DFT results

Task: estimate the LDA result for rhombohedral Hf2CN in R-3m (+3% (11-20) biaxial strain, out-of-plane dimension fixed).
Answer: calculated Eg 0.00 eV

Task: estimate the PBEsol result for monoclinic GaIn3O6 in Cm.
Answer: calculated Eg 0.86 eV

Q: What does r²SCAN+D3(BJ) give for Cd2I3Cl in R-3m?
A: The calculated Eg is 2.31 eV.

Q: What does RPBE give for rhombohedral B13C2?
A: The calculated Eg is 0.00 eV.

Task: estimate the HSE06 result for tetragonal RbCuTiN2 in P-4m2.
Answer: calculated Eg 1.88 eV

Task: estimate the PBE0@PBE result for monoclinic Te2As2S in C2/m (+2.4% (100) biaxial strain, out-of-plane dimension fixed).
Answer: calculated Eg 1.18 eV

Task: estimate the PBE0 result for Pb3ZrTi2O9 in Pmm2.
Answer: calculated Eg 4.25 eV

Q: What does PBE give for PtNiGe2 in P21/m (+0.5% biaxial strain in the (001) plane)?
A: The calculated Eg is 0.00 eV.

Experiment gives GeS0.25Se0.75 (alloy, Pnma) a band gap of 1.27 eV (nanostructure, diffuse reflectance).
Task: estimate the rev-vdW-DF2 result for Ge4SSe3 in Pm.
Answer: calculated Eg 0.81 eV

Q: What does HSEsol give for LaCo3B4O12 in R32?
A: The calculated Eg is 3.82 eV.

Task: estimate the LDA result for TiTaAl6 in C2/m.
Answer: calculated Eg 0.00 eV

Q: What does PBEsol give for TiVGe4 in F222 (+2% uniaxial strain along [010])?
A: The calculated Eg is 0.00 eV.

Task: estimate the revPBE+D3(BJ) result for α-NaOH in Cmcm (under uniaxial strain of -1.5% in the [100] direction, other dimensions fixed).
Answer: calculated Eg 3.05 eV

Q: What does PBE give for CdZnSn2O6 in R3 (-1% biaxial strain in the (0001) plane)?
A: The calculated Eg is 1.17 eV.

Experimentally, RbF (Fm-3m) has a band gap of 10.0 eV (approximate value).
Task: estimate the PBE+D3(BJ) result for rock salt RbF.
Answer: calculated Eg 5.46 eV

Task: estimate the PBEsol result for MgSn2GeO4 in Cm.
Answer: calculated Eg 1.45 eV